First-principles data

crystal	symmetry	case	experiment	method	remark	volume [Å³ per atom]
rhombohedral In<sub>2</sub>Al<sub>3</sub>P<sub>2</sub>Sb<sub>3</sub>	R3m	P = 1 GPa	-	r²SCAN	-	27.4
orthorhombic La<sub>6</sub>Cu<sub>3</sub>Ni	Amm2	-	-	PET-OMAD-S (machine-learned potential)	-	24.4
D022 TaNi<sub>3</sub>	-	-	volume 12.26 Å³/atom (diffraction)	LDA	-	11.6
Lu2SiO5	C2/c	-	Lu2SiO5 (P21/c): volume 12.04 Å³/atom (diffraction)	r²SCAN	-	11.1
rhombohedral ZnCd<sub>3</sub>SeTe<sub>3</sub>	R3m	-	-	N12	-	31.6
tetragonal MnIr<sub>2</sub>Al<sub>3</sub>	P4/mmm	-	-	r²SCAN	doubtful	13.5
trigonal Ga<sub>4</sub>Al<sub>2</sub>PSb<sub>5</sub>	P3m1	-	-	SG4	-	27.2
orthorhombic K<sub>4</sub>Cu<sub>4</sub>SeS<sub>3</sub>	Imm2	-	-	HSE06	-	22.7
trigonal ZrHfNbN<sub>3</sub>	P3m1	-	-	HSE03	-	11.3
MgLa2ZrO6	R-3	-	-	B3LYP	-	13.5
orthorhombic Zr<sub>2</sub>HfN	Immm	-	-	PBEsol	-	17.6
H8PNF2	F-43m	-	-	r²SCAN	-	7.6
MoNi2Ru	P4/mmm	-	-	BLYP	-	13.4
monoclinic Cs<sub>3</sub>KLi<sub>2</sub>P<sub>2</sub>	Pm	-	-	BEEF-vdW	-	35.2
cubic GeSi<sub>7</sub>	P-43m	-	-	MACE-MPA-0 (machine-learned potential)	-	20.8
trigonal La<sub>3</sub>LuO<sub>6</sub>	P3m1	-	-	r2SCAN+D3(BJ)	-	15.3